DFT results

formula & space group & functional & remark & ΔHf [eV per atom] & experiment \\
\hline
ScP & P63/mmc & PET-OMat-S (machine-learned potential) & - & -1.39 & ScP (Fm-3m): formation enthalpy = -343 kJ/mol, or -1.78 eV/atom (298 K, Knudsen effusion at 1767-2209 K) \\
SbAlI6 & C2/m & PBEsol+D3 & doubtful: it includes the strain energy of another functional's geometry & -0.81 & - \\
SnPb3Se4 & I-42m, tetragonal & DFT-r2SCAN & - & -0.39 & - \\
Ga2In3PAs4 & Cm, monoclinic & DFT-PBEsol & - & -0.24 & - \\
ScAg2SbSe4 & Cmme, orthorhombic & DFT-PBEsol & - & -0.58 & - \\
MoS2 & C2/m & rVV10 & - & -0.81 & MoS2 (P63/mmc): formation enthalpy = -65.8 kcal/mol, or -0.951 eV/atom (298 K, crystalline, fluorine bomb calorimetry) \\
AlCr2YO6 & R3, rhombohedral & WC & doubtful: it includes the strain energy of another functional's geometry & -2.80 & - \\
HgPb3Se2Te2 & R3m & DFT-HSE06 & - & -0.41 & - \\